crystal & space group & measured & functional & shear modulus [GPa] & E [GPa] \\
\hline
RbCaAl3Si5O16 & P-1 & - & r2SCAN+rVV10 & 35 & 90 \\
AlCsTe₂ & #15 & - & r²SCAN & 6 & 15 \\
CuPd(HCO₃)(NO₃)₃ & #4 & - & r2SCAN+U+rVV10 & 10 & 26 \\
Al₃O₁₂Sc₂Y₃ & #230 & - & r²SCAN & 92 & 234 \\
CaFeO₆Te & #149 & - & r2SCAN+U & 51 & 132 \\
H₃MgNi & #221 & - & r²SCAN & 47 & 125 \\
(NH₄)₂Cd(NH₃)₂(C₂O₄)Cl₂ & #2 & - & r2SCAN+rVV10 & 5 & 13 \\
N₃ZnZr₄ & #194 & - & r²SCAN & 99 & 251 \\
B₅GaMg₂Ti₂ & #164 & - & r²SCAN & 90 & 221 \\
GeHf₃Sc₂Se₁₀ & #2 & - & r²SCAN & 25 & 61 \\
IrLi & #187 & - & r²SCAN & 67 & 176 \\
Na2Si25C24H15I & P1 & - & r²SCAN & 35 & 87 \\
Mg₂Ni₂O₉Ta₂ & #158 & - & r2SCAN+U & 81 & 212 \\
H2Si2O3 & R-3 & - & r2SCAN+D4 & 7 & 18 \\
MgNb7V7AsO32 & P1 & - & r2SCAN+U & 102 & 266 \\
Ba₂CsHf₂O₁₂RbTa₂ & #115 & - & r²SCAN & 112 & 277 \\
AgBiOS & #129 & - & r²SCAN & 33 & 88 \\
Ru3BiSb5 & P21 & - & r2SCAN+rVV10 & 85 & 209 \\
KPa2P3 & P-3m1 & - & r²SCAN & 33 & 85 \\
Cu2SiO3 & Cmc21 & - & r²SCAN & 27 & 65 \\
Ga₂HfS₄ & #156 & - & r2SCAN+rVV10 & 22 & 55 \\
zinc-blende BP & #216 & shear modulus 136 GPa, Young's modulus 362 GPa (polycrystal, nanoindentation) & r2SCAN+rVV10 & 174 & 390 \\
Al₄₇Mo₉Ti₈ & #47 & - & r²SCAN & 101 & 242 \\
GeSc₅Te₄ & #87 & - & r2SCAN+rVV10 & 39 & 99 \\